First-principles data

L12 FePd₃, at 2.5 GPa / HSE06 hybrid DFT / calculated band gap E_g 0.00 eV [lab value: FePd3 (Pm-3m) at ambient pressure: band gap 0 eV (a metal, no gap)]
Pd₄AgGa in Cmmm / r2SCAN+rVV10 / V/N 14.9 Å³/atom
Cs₂LiFeCl₆ in Fm-3m / optPBE-vdW (remark: not the ground state) / maximum spin magnetic moment on a single atom 3.853 μ_B
Ba₂SrIrS₆ in Fm-3m / r2SCAN meta-GGA / V/N 26.3 Å³/atom
MgSc₄Al₅ in P4/mmm, +3% biaxial strain in the (001) plane / r2SCAN+D3(BJ) / calculated band gap E_g 0.00 eV
ZrNbO₄ in Pmmm / r2SCAN+rVV10 (remark: doubtful: it includes the strain energy of another functional's geometry) / ΔH_f -3.26 eV atom⁻¹
AuNiCo₆In₄ in P3m1 / r2SCAN meta-GGA / near-Fermi-level density of states (DOS, window half-width ≈ 0.4 eV) 0.653 states/eV per atom / spin polarization P close to the Fermi level -53.31 % / maximum spin magnetic moment on a single atom 2.199 μ_B
H₄PbAsCl₃ in R3 / r2SCAN meta-GGA / V/N 20.4 Å³/atom
C3H6N8 in P-1, at 1 GPa / DFT-LDA (remark: doubtful) / hole effective mass (harmonic mean over directions) 2.957 m₀
Al7PSb6 in I-4m2 / MACE-MPA-0 (machine-learned potential) / ΔH_f -0.20 eV atom⁻¹
AgGa₃As₂Te₂ in P-4m2 / r2SCAN meta-GGA / V/N 26.5 Å³/atom
TaRuCu₂ in Pmmn / SevenNet-l3i5 (machine-learned potential) (remark: without LO-TO splitting) / ω_max(Γ) 230 cm⁻¹
BaGa₂In₂O₇ in R32 / SevenNet-l3i5 (machine-learned potential) (remark: without LO-TO splitting) / ω_max(Γ) 852 cm⁻¹
ZrSnSi₂O₈ in I-4, +3% biaxial strain in the (001) plane / GGA-PBEsol / V/N 10.1 Å³/atom
FeRh₄In₅ in P4/mmm / MACE-MPA-0 (machine-learned potential) / ΔH_f -0.29 eV atom⁻¹
Ti2MoIr2CoAl2 in P-4m2 / GGA-PBEsol / ΔH_f -0.68 eV atom⁻¹
ZnSnAsP in I2₁2₁2₁, +3.6% uniaxial strain along [100], other dimensions held / OFR2 (remark: doubtful: the gap is so narrow that the bands may be inverted) / m_e* 0.03 m₀
Li₂InGaSSe₃ in P1 / HSE06 hybrid DFT / V/N 23.9 Å³/atom
Cs₂MoI₃Br₃ in P-3m1, -1% biaxial strain in the (0001) plane / PET-OMat-S (machine-learned potential) / ΔE vs. the undeformed cell 0.612 meV/atom / average in-plane stress (tensile positive) -0.239 GPa
Fe₃CoPtNi₇ in Pmm2 / optB86b-vdW (remark: doubtful: it includes the strain energy of another functional's geometry) / ΔH_f -0.09 eV atom⁻¹
LaAu₄Al₃ in P4/mmm / GGA-PBEsol / ΔH_f -0.56 eV atom⁻¹
LuZrSi₂ in Amm2 / PET-OMat-S (machine-learned potential) / Voigt–Reuss–Hill shear modulus 72.74 GPa / Young's modulus (Voigt–Reuss–Hill average) 180.7 GPa / VRH Poisson's ratio 0.242 / longitudinal acoustic velocity (polycrystalline average) 5.494 km s⁻¹ / v_t (polycrystal) 3.204 km s⁻¹ / θ_D from elastic constants 397.3 K
SnSe in I4/m, at 3 GPa / PET-OMat-S (machine-learned potential) / V/N 29.7 Å³/atom [lab value: SnSe (Fm-3m) at ambient pressure: volume 27.27 Å³/atom (diffraction)]
TiCo₆Ge₆ in P6/mmm / MS1 / near-Fermi-level density of states (DOS, window half-width ≈ 0.4 eV) 0.499 states/eV per atom
La9Ru2Sn3 in P-3m1 / PET-OMat-S (machine-learned potential) / ΔH_f -0.44 eV atom⁻¹
TaNi₂B₄ in Immm, at 4.5 GPa / r2SCAN meta-GGA / near-Fermi-level density of states (DOS, window half-width ≈ 0.2 eV) 0.364 states/eV per atom
Au₄Ni₃ in Cm / PET-OMat-S (machine-learned potential) / bulk modulus B 155 GPa
CdHgZn₂Te₄ in Aem2, Cm order with 62% unlike pairs / r2SCAN meta-GGA / V/N 31.8 Å³/atom
NaBiW₂O₈ in C2/m / HSE06 hybrid DFT / calculated band gap E_g 4.24 eV [lab value: NaBiW2O8 (alloy, I41/a): band gap 3.5 eV (300 K, optical transmission)]
BaRu₂SnO₆ in P4/mmm / r2SCAN meta-GGA / calculated band gap E_g 0.00 eV
PtAuAg10 in Cm, +0.8% uniaxial strain along [010] / PET-MAD-S 1.6 (machine-learned potential) / ΔE vs. the undeformed cell 0.404 meV/atom / uniaxial tensile stress (negative in compression) 0.936 GPa
ScPd₂Ni in P4/mmm, spins alternating (110) planes / BEEF-vdW / near-Fermi-level density of states (DOS, window half-width ≈ 0.4 eV) 0.886 states/eV per atom / maximum spin magnetic moment on a single atom 0.000 μ_B